With SevenNet-l3i5 (machine-learned potential), we obtain for BiBr4Cu in Cmmm (remark: doubtful: it relaxed to a cell whose proportions differ from the given one's by over 8%) an atomic volume of 35.4 Å^3/atom. Calculations on AgLiO6Os2 in R32 with SCAN (remark: doubtful: it includes the strain energy of another functional's geometry) yield a formation energy from the elements of -1.01 eV per atom. With r2SCAN, we obtain for TaW2 in Fmmm (remark: without LO-TO splitting) a highest optical phonon frequency at Γ of 195 cm⁻¹. With PBE, we obtain for O6Pb2SnZr in Pmm2 (-1.5% uniaxial strain parallel to [100]) a conduction-band effective mass of 0.37 m0. Calculations on zirconium titanate in Cmmm (+2% equibiaxial strain in (001), other strain components zero) with HSE06 yield a computed Eg of 3.49 eV. When unstrained ZrTiO4 (alloy, Pbcn) is measured, the band gap is 3.65 eV (diffuse reflectance at room temperature). With GLLB-SC, we obtain for S3SeZn4 in Pm a harmonic mean of the directional hole effective masses of 0.439 m0. Calculations on Ga2SeTe in R3m with LDA yield a formation energy from the elements of -0.42 eV per atom. Calculations on GeMg2O6Ti in R3 with PBEsol yield a lattice constant a of 5.018 Å, a c-axis length of 13.78 Å, a D_calc of 4.397 g cm⁻³ and an average distance from each atom to its closest neighbor of 1.902 Å. Calculations on Ba2LaSbO6 in R-3 (+2% biaxial strain in the (0001) plane) with PBE yield an atomic volume of 16.9 Å^3/atom. Calculations on magnesium germanium nitride in P3m1 with PBE+D3 yield a lowest q = 0 optical phonon frequency ν_opt (minus sign if imaginary) of 153.0 cm⁻¹. Calculations on AlCScV in P-6m2 with PET-OMat-S (machine-learned potential) yield a formation energy from the elements of -0.47 eV per atom. Calculations on Hf3Si4Zr in Pmmm with PBEsol yield a formation energy from the elements of -0.57 eV per atom. Calculations on O6Sr2TiZr in I4/m (at p = 2 GPa) with PBE yield a computed Eg of 2.67 eV. With PBE, we obtain for Ta2Te in P-3m1 a density of electronic states g(E) within roughly 0.2 eV on either side of the Fermi level of 0.817 states/eV per atom. With r2SCAN, we obtain for L10 FeNi in P4/mmm (remark: without LO-TO splitting) a highest optical phonon frequency at Γ of 304 cm⁻¹. With PBEsol, we obtain for GaIn3O6 in R3 a formation energy from the elements of -1.71 eV per atom.